First-principles data

* indium gallium aluminum phosphide In3GaAl3P7 (space group #160), -1% biaxial strain in the (0001) plane: DFT (PBEsol) volume 22.1 Å3/atom
* ordered Mg0.5Cd0.5Se (space group #38), -0.5% biaxial strain in the (100) plane: SOGGA median optical transition energy E_med 5.290 eV, E(ε) − E(0) 0.234 meV/atom, ⟨σ_∥⟩ (tension positive) -0.162 GPa
* CaIrPb2 (space group Cmcm), +2% biaxial strain in the (001) plane, other dimensions held: HSEsol calculated VBM–CBM gap 0.00 eV
* beta-oxygen (O): rVV10 largest single-site spin moment (m_max) 0.646 μ_B
* Y2Au2In (space group P4/mbm): PET-OMAD-S (machine-learned potential) volume 22.7 Å3/atom
* BaLa2MgS5 (space group I4/mcm), +2% uniaxial strain along [110]: SCAN0 calculated VBM–CBM gap 3.27 eV
* sodium lithium mercury telluride NaLiHgTe2 (space group #119): HSE06 hybrid DFT calculated E_g (direct) 1.033 eV
* hafnium cobalt nitride Hf2CoN2 (space group #139): MACE-MPA-0 (machine-learned potential) B_0 224 GPa
* intermetallic ScRu2 (space group #227): PBEsol+SOC mean density of states in a window of roughly ±0.2 eV centred on E_F 1.013 states/eV per atom
* Ca6TaSO7 (space group #216): LAK mean density of states in a window of roughly ±0.4 eV centred on E_F 0.324 states/eV per atom
* GeGaSbSe (space group #156): DFT-LDA enthalpy of formation -0.19 eV atom⁻¹
* cobalt tin bismuth antimonide CoSnBiSb (space group #6): DFT (PBEsol) average of the 4 shortest interatomic distances from the Co site 2.496 Å
* TiSe (space group Pnma): PBEsol+DMFT largest local d moment surviving at long times in the paramagnet 0.238 μ_B, largest unscreened (instantaneous) d-shell local moment 1.637 μ_B, quasiparticle mass renormalisation 1.357
* AgNaVF6 (space group F-43m): PET-OMat-S (machine-learned potential) lowest zone-center optical phonon frequency (negative if imaginary) -112.6 cm⁻¹
* platinum silicide Pt2Si3 (space group #194): DFT (PBEsol) mean density of states in a window of roughly ±0.2 eV centred on E_F 0.292 states/eV per atom
* MnFe (space group Cmmm): HSE12s calculated VBM–CBM gap 0.00 eV
* InSbS2 (space group #12): HSE06 hybrid DFT average of the 4 shortest interatomic distances from the S site 2.699 Å
* AuIn2 (space group Fm-3m), +1.5% biaxial strain in the (110) plane: r2SCAN meta-GGA density ρ 9.835 g/cm³, mean NN distance 2.848 Å, shortest center-to-vertex distance in the In coordination polyhedron 2.848 Å, maximum first-shell In–neighbour separation r_max 2.874 Å, strain perpendicular to the (110) plane -1.622 % [experiment: unstrained AuIn2 (Fm-3m): density 10.3 g/cm³]
* intermetallic TiTaCo4Ag2 (space group #115): PBEsol+SOC calculated VBM–CBM gap 0.00 eV
* intermetallic Fe6Co (space group #166): HSE06 hybrid DFT net magnetization 2.62 μ_B/atom
* Pb4GeS2Se3 (space group #166): optB88-vdW enthalpy of formation -0.61 eV atom⁻¹
* SbNiF6 (space group #148), at 3 GPa: SOGGA net magnetization 0.16 μ_B/atom
* zirconium tin selenide ZrSn3Se8 (space group #164), +1.12% shear strain between [11-20] and [0001]: rev-vdW-DF2 E(ε) − E(0) 0.082 meV/atom, shear stress component 0.100 GPa
* MgZnGaAl2 (space group I4mm): RPA@r²SCAN enthalpy of formation -0.05 eV atom⁻¹
* intermetallic Ca4Mn3Zn (space group #25): SevenNet-0 (machine-learned potential) (remark: doubtful: it relaxed to a cell whose proportions differ from the given one's by over 8%) volume 27.2 Å3/atom
* C26H17I2NO4 (space group #2): r²SCAN+D3(BJ) (remark: doubtful: the cell isn't fully relaxed) calculated VBM–CBM gap 3.28 eV
* magnesium cadmium mercury selenide MgCdHg2Se4 (space group #156), -3% biaxial strain in the (0001) plane, other dimensions held: r²SCANh calculated VBM–CBM gap 0.63 eV
* strontium selenide Sr4Se3 (space group #166), on the lattice of Ca4Se3: r²SCAN+D3(BJ) mean NN distance 2.953 Å, d_avg (Sr site to first-shell neighbours) 2.958 Å
* Rb2SeBr6 (space group #225), on the lattice of Rb2SeCl6: SCAN conduction-band effective mass 0.26 mₑ
* SiC (space group P4122): GFN1-xTB (tight binding) volume 11.6 Å3/atom [experiment: SiC (R3m): volume 10.33 Å³/atom (diffraction)]
* KRhSe2 (space group R-3m), +2% uniaxial strain along [0001]: HSE06 hybrid DFT calculated VBM–CBM gap 1.83 eV
* MnCl2 (space group P21), on the lattice of CrCl2: r²SCAN+rVV10 net magnetization 0.00 μ_B/atom